Simulation summary

hybrid DFT (HSE06) gives HgS (mercury sulfide) (space group R3m) a mean atomic volume of 26 Å³/atom. Experiment gives HgS (F-43m) a volume of 25.05 Å³/atom (diffraction).
DFT (r2SCAN) predicts that the Ta-Mo-Co compound TaMoCo2 (space group Cmmm) has a λ of 0.636 and a 300 K electron mean free path of 4.699 nm.
hybrid DFT (HSE06) predicts that Bi2Sb4O8S (space group P-1) has a length of lattice vector a of 6.912 Å, a b-axis length of 7.383 Å, a c of 7.856 Å, a crystallographic density D_x of 5.434 g/cm³ and an average nearest-neighbour interatomic distance of 2.024 Å.
DFT (PBEsol) predicts that SrZrSi2O7 (space group C2) (cell parameters taken from SrZrGe2O7) has a lowest zone-center optical phonon frequency (negative if imaginary) of 29.04 cm-1, a mean clamped-ion dielectric constant of 3.432 and a long-wavelength refractive index n_∞ averaged over polarisation directions of 1.853.
DFT (r2SCAN) predicts that the Sc-Ru-Ga compound ScRu2Ga (space group Fm-3m) (cell parameters taken from ScCu2Ga) has an electronic DOS in a window of about ±0.2 eV centered on the Fermi energy of 1.055 states/eV per atom, a Fermi velocity averaged over the Fermi surface of 3.650 10⁵ m/s, an isotropically averaged Drude plasma energy of 5.594 eV and a ρ × λ (directional average) of 6.536 10⁻¹⁶ Ω m².
WC predicts that the Co-Sn-Pb compound CoSnPb (space group Ima2) has an electronic DOS in a window of about ±0.4 eV centered on the Fermi energy of 0.751 states/eV per atom.
PET-OMat-S (machine-learned potential) predicts that the Rh-Cu compound RhCu (space group P4mm) has a lowest zone-center optical phonon frequency (negative if imaginary) of 79.42 cm-1.
DFT (PBEsol) predicts that Hf5Zn (space group P-62m) has a compression modulus of 110 GPa.
HSE06+D3 predicts that AlAsSiSe (space group P3m1) (+2% uniaxial strain along [11-20], other dimensions held) (remark: without LO-TO splitting) has a highest phonon wavenumber at q = 0 (without LO–TO splitting) of 501 cm-1.
DFT (r2SCAN) predicts that normal spinel Zn2SnO4 (space group Fd-3m) (cell parameters taken from Zn2PbO4) (remark: without LO-TO splitting) has a highest phonon wavenumber at q = 0 (without LO–TO splitting) of 650 cm-1. Experiment gives unstrained Zn2SnO4 (inverse spinel, Fd-3m) a highest zone-centre phonon of 667 cm⁻¹ (ceramic, 300 K, Raman spectroscopy).
hybrid DFT (HSE06) predicts that the Ti-Rh-Al compound TiRh2Al (space group P4/mmm) has a theoretical band gap of 0.0 eV.
hybrid DFT (HSE06) predicts that InGa2Al2N5 (space group R3m) has a theoretical min. direct gap of 2.151 eV.
DFT (PBEsol) predicts that K2TlInO4 (potassium thallium indium oxide) (space group P2/m) has a lowest zone-center optical phonon frequency (negative if imaginary) of 93.05 cm-1, a mean clamped-ion dielectric constant of 4.481 and a long-wavelength refractive index n_∞ averaged over polarisation directions of 2.117.
hybrid DFT (HSE06) predicts that LaPdGe (lanthanum palladium germanide) (space group P6_3/mmc) has a theoretical band gap of 0.0 eV.
DFT (r2SCAN) predicts that TiTa3C2 (titanium tantalum carbide) (space group P3m1) has a length of lattice vector a of 3.095 Å, a c of 9.855 Å, a crystallographic density D_x of 12.49 g/cm³ and an average nearest-neighbour interatomic distance of 2.173 Å.
BEEF-vdW gives ZnAt2 (space group P-3m1) (remark: without LO-TO splitting) a highest phonon wavenumber at q = 0 (without LO–TO splitting) of 136 cm-1.